| formula | space group | system | functional | remark | result | measured |
|---|---|---|---|---|---|---|
| orthorhombic UAu2 | Cmmm | (001) biaxial strain, ε = +3% | HSE06 | doubtful: the result may have an error that comes from the set-up or the analysis | largest spin moment on one atom 2.535 μB | unstrained UAu2 (P6/mmm): ordered moment = 1 μB (for U, 2 K, magnetometry and neutron diffraction) |
| tetragonal Ti2Co | I4/mmm | - | LDA (VWN) | - | density of states within about 0.2 eV of the Fermi level 0.943 states/eV per atom; mean Fermi velocity 2.592 10⁵ m/s; largest spin moment on one atom 0.000 μB | - |